[GGA-PBE] rock-salt LaTe: volume = 34 Å³ per atom [observed: volume = 33.32 Å³/atom (diffraction)]